First-principles data

Q: What does DFT (r2SCAN) give for RaN2 (C2/c, monoclinic) (-1.5% (010) biaxial strain)?
A: The volume is 19.9 A^3/atom.

Task: estimate the hybrid DFT (HSE06) result for Mg2Be3SSe4 (R3m).
Answer: theoretical Eg 3.34 eV

Task: estimate the hybrid DFT (HSE06) result for gadolinium aluminum garnet (Ia-3d, cubic) (using the Gd3Ga5O12 cell parameters).
Answer: maximum local spin moment 6.950 Bohr magnetons

Task: estimate the HSE06+D3 result for fcc Ar (Fm-3m).
Answer: volume 42.8 A^3/atom

Q: What does DFT-PBEsol give for ordered Hg0.75Zn0.25Te (R3m, rhombohedral)?
A: The Hill shear modulus is 15.41 GPa, the E_VRH is 41.33 GPa, the elastic tensor component C11 is 66.71 GPa, the elastic tensor component C12 is 32.62 GPa, the elastic tensor component C13 is 29.09 GPa and the elastic tensor component C33 is 75.29 GPa.

Q: What does DFT (r2SCAN) give for V2Mo2O7 (C2/m)?
A: The magnetization M is 0.37 μ_B/atom.

Task: estimate the hybrid DFT (HSE06) result for ErAgTe2 (P-421m) (at 2 GPa).
Answer: volume 28.3 A^3/atom

Q: What does DFT-PBEsol give for CsCl-type cesium bromide (Pm-3m, cubic) (biaxially strained by -2.4% in the (110) plane, cell otherwise fixed)?
A: The theoretical Eg is 4.58 eV.
Experimentally, unstrained CsBr (Pm-3m) has a band gap of 7.3 eV.

Task: estimate the DFT-PBEsol result for NbTi2Si2C5 (P3m1).
Answer: density of states N(E) averaged over approximately EF ± 0.2 eV 0.374 states/eV per atom, Hill shear modulus 68.50 GPa, E_VRH 183.3 GPa, elastic tensor component C11 324.1 GPa, elastic tensor component C12 121.3 GPa and elastic tensor component C13 126.4 GPa

Q: What does r²SCAN+rVV10 give for CuNCO (Cm) (+2.4% uniaxial strain along [010])?
A: The effective mass of electrons is 1.33 m₀.

Q: What does DFT (r2SCAN) give for BaHgAsF (P4/nmm, tetragonal)?
A: The volume is 23.4 A^3/atom.

Task: estimate the rev-vdW-DF2 result for Ta3W2Mo3 (Pmmm, orthorhombic).
Answer: density of states N(E) averaged over approximately EF ± 0.2 eV 0.507 states/eV per atom